{"formula": "TiZnIn2", "sg": "P4/mmm, No. 123", "xc": "TPSS", "electronic density of states near the Fermi level (within about 0.2 eV) [states/eV per atom]": 0.346, "average Fermi velocity [10⁵ m/s]": 5.824}
{"formula": "NbB2", "sg": "I4_1/amd, No. 141", "xc": "r²SCAN", "electronic density of states near the Fermi level (within about 0.2 eV) [states/eV per atom]": 0.320, "orientationally averaged unscreened plasma frequency [eV]": 8.229, "in-plane Drude plasma frequency [eV]": 8.357, "Drude plasma energy ħω_p along the c axis [eV]": 7.965, "mean ρ_0 × λ over crystal directions [10⁻¹⁶ Ω m²]": 6.318, "ρ_0λ within the basal plane [10⁻¹⁶ Ω m²]": 6.135}
{"formula": "HfZrPd2Cu2Al2", "sg": "P-4m2", "xc": "PET-OMAD-S (machine-learned potential)", "G_Hill [GPa]": 30.18, "Young's modulus (Voigt–Reuss–Hill average) [GPa]": 84.58, "C11 [GPa]": 189.2, "C12 [GPa]": 109.1, "C13 [GPa]": 129.2, "C33 [GPa]": 169.3}
{"formula": "Sr2Co3O5", "sg": "Immm", "xc": "GGA-PBEsol", "mass density [g/cm³]": 6.034, "average nearest-neighbor distance [Å]": 2.037, "cell length a [Å]": 3.374, "lattice parameter b [Å]": 3.949, "first-shell ⟨d⟩ at the Co site [Å]": 1.976}
{"formula": "ScIn3N4", "sg": "P-43m, No. 215", "xc": "mBEEF", "V/N [A^3/atom]": 15.4}
{"formula": "VOCl2Br", "sg": "C2/m", "case": "on the lattice of TaOCl2Br", "xc": "rVV10", "wavenumber of the lowest-lying optical phonon at the Brillouin zone centre (negative if imaginary) [cm-1]": -621.8}
{"formula": "Pb3Si4", "sg": "R-3m, No. 166", "xc": "optPBE-vdW", "electronic density of states near the Fermi level (within about 0.4 eV) [states/eV per atom]": 0.142}
{"formula": "LiAgCl2", "sg": "P-4m2, No. 115", "xc": "GGA-PBEsol", "CBM effective mass [m_e]": 0.40}
{"formula": "Sn2GeSi", "sg": "P3m1, No. 156", "case": "ε_biax = -0.75% in the (11-20) plane", "xc": "r²SCAN", "ε_zz (z normal to the (11-20) plane) [%]": 0.667}
{"formula": "AlSiP", "sg": "P3m1, No. 156", "case": "uniaxially strained by -4.5% along [0001]", "xc": "WC", "V/N [A^3/atom]": 20.2}
{"formula": "Ta3Ru", "sg": "Pm-3n", "xc": "OFR2", "remark": "doubtful: it includes the strain energy of another functional's geometry", "formation energy [eV per atom]": -0.26}
{"formula": "SrPbWMoO8", "sg": "I-4", "xc": "PET-OMat-S (machine-learned potential)", "V/N [A^3/atom]": 15.5}
{"formula": "LaRuP", "sg": "P4/nmm, No. 129", "xc": "PBEsol+DMFT", "maximum long-time d-shell magnetic moment in the paramagnetic phase [Bohr magnetons]": 0.000, "largest instantaneous d-shell moment m_inst [Bohr magnetons]": 1.456, "quasiparticle mass enhancement factor m*/m_b": 1.033}
{"formula": "Ga5AlAs4Sb2", "sg": "P3m1", "xc": "PET-OMAD-S (machine-learned potential)", "remark": "without LO-TO splitting", "highest optical phonon frequency at Γ [cm-1]": 329}
{"formula": "Ti4MoWAl6", "sg": "C2/m, No. 12", "xc": "HSE", "V/N [A^3/atom]": 15.5}
{"formula": "Sr2AgAs", "sg": "Fm-3m, No. 225", "xc": "BEEF-vdW", "wavenumber of the lowest-lying optical phonon at the Brillouin zone centre (negative if imaginary) [cm-1]": 75.15}
{"formula": "ZnHfO3", "sg": "R-3, No. 148", "xc": "r2SCAN+rVV10", "V/N [A^3/atom]": 11.4}
{"formula": "HfSe2", "sg": "P6_3mc, No. 186", "xc": "LDA (VWN)", "calculated direct band gap [eV]": 1.294, "observed": "HfSe2 (1T, P-3m1): smallest direct gap = 2.02 eV (reflectivity)"}
{"formula": "MgCu2SnTe4", "sg": "P-42m", "xc": "PET-OMat-S (machine-learned potential)", "V/N [A^3/atom]": 30.7}
{"formula": "RbKZn2Sb2", "sg": "P-3m1, No. 164", "xc": "vdW-DF3-opt2", "V/N [A^3/atom]": 31.5}
{"formula": "AuGeAs2", "sg": "C2/m", "case": "+1% biaxial strain in the (100) plane", "xc": "r²SCAN", "wavenumber of the lowest-lying optical phonon at the Brillouin zone centre (negative if imaginary) [cm-1]": 44.99}
{"formula": "AuIn3As2Te2", "sg": "P-4m2, No. 115", "xc": "HISS", "calculated band gap [eV]": 0.23}
{"formula": "MnV4W", "sg": "F-43m", "xc": "GGA-PBEsol", "remark": "without LO-TO splitting", "highest optical phonon frequency at Γ [cm-1]": 449}
{"formula": "Sr2MnPbTe4", "sg": "P2/m, No. 10", "xc": "HSE", "remark": "doubtful", "CBM effective mass [m_e]": 0.29}